{"formula": "Ga₇Zn₂As₉", "sg": "Imm2, no. 44", "xc": "DFT (r2SCAN)", "bulk modulus B0 [GPa]": 70}
{"formula": "Gd₃GeO₅N", "sg": "Cmc2₁, no. 36", "xc": "DFT (r2SCAN)", "shear modulus [GPa]": 65, "Young's modulus of elasticity [GPa]": 170}
{"formula": "Ag₂Os₂TaTi₂", "sg": "I4/mmm, no. 139", "xc": "DFT (r2SCAN)", "V/N [Å^3/atom]": 16}
{"formula": "Ni₆Ho₃Si₂", "sg": "Im3̄m, no. 229", "case": "C at an interstitial site", "xc": "DFT (r2SCAN)", "remark": "4f moments left out", "interstitial carbon binding energy [eV]": 0.42, "excess volume of the cell with one added C atom over the pristine cell [Å^3]": 0.8, "total magnetic moment of the cell with one extra C atom relative to the pristine cell [μB]": 0.00}
{"formula": "BaLaAlHfO6", "sg": "R3", "case": "interstitial Ag", "xc": "r2SCAN, against HSE06's band edges", "donor level below the CBM [eV]": 1.64, "EA − EV [eV]": 4.22, "distance of the deepest charge transition level from the closer band edge [eV]": 1.64}
{"formula": "ordered WTe₀.₅Se₁.₅", "sg": "R3m, no. 160", "xc": "hybrid DFT (HSE06)", "computed minimum vertical gap between the valence and conduction bands [eV]": 1.75, "computed band gap in the presence of spin-orbit coupling [eV]": 1.34}
{"formula": "NbTi₃B₄", "sg": "Amm2, no. 38", "case": "(001)-oriented surface", "xc": "the study of adsorption in BEEF-vdW (on RPBE's structures)", "BEEF-vdW ensemble spread of the H* binding energy [eV]": 0.08}
{"formula": "thiospinel Ti₂CuS₄", "sg": "Fd3̄m, no. 227", "xc": "DFT (r2SCAN)", "V/N [Å^3/atom]": 18, "lab value": "volume 17.89 Å³/atom (293 K, diffraction)"}
{"formula": "FeVB₆", "sg": "Pmn2₁, no. 31", "xc": "DFT (r2SCAN)", "magnetization M [Bohr magnetons per atom]": 0.0}
{"formula": "B₂SO₆", "sg": "R32, no. 155", "case": "(101̄1)-oriented surface", "xc": "r2SCAN+rVV10", "surface energy σ [J m⁻²]": 0.0}
{"formula": "Mg₁₁GdSi₁₂O₃₅N", "sg": "Pm, no. 6", "xc": "DFT (r2SCAN)", "formation enthalpy [eV/atom]": -2.8}
{"formula": "Bi₃La₂Ba₂", "sg": "R3̄m, no. 166", "xc": "r2SCAN+rVV10", "formation enthalpy [eV/atom]": -1.1}